{"compound": "LaZnPO", "space_group": "P4/nmm, #129", "method": "r²SCAN", "density [g/cm³]": 5.75, "energy above competing phases [meV/atom]": -111, "cohesive energy [eV/atom]": 5.00}
{"compound": "KAg2F7", "space_group": "C2, #5", "method": "r²SCAN", "net moment [μB/atom]": 0.00}
{"compound": "Y2RuRh", "space_group": "Fm-3m, #225", "method": "r²SCAN", "energy of formation [eV/atom]": -0.60}
{"compound": "TlF", "space_group": "P2_13, #198", "method": "r2SCAN+rVV10", "volume [Å³/atom]": 20.4, "measured": "TlF (Pma2): volume = 20.52 Å³/atom (diffraction)"}
{"compound": "FeHF3(HF2)", "space_group": "Cc, #9", "method": "r2SCAN+U", "density [g/cm³]": 2.51, "energy above competing phases [meV/atom]": 45}
{"compound": "LiMnAs", "space_group": "P4_222, #93", "method": "r²SCAN", "volume [Å³/atom]": 17.9, "measured": "LiMnAs (P4/nmm): volume = 18.72 Å³/atom (diffraction)"}
{"compound": "Li2YNiSi2", "space_group": "Cmcm, #63", "method": "PBE", "energy of formation [eV/atom]": -0.47}
{"compound": "RbAgO2", "space_group": "Cmcm, #63", "method": "an optimally tuned hybrid with spin-orbit coupling", "calculated band gap [eV]": 3.29}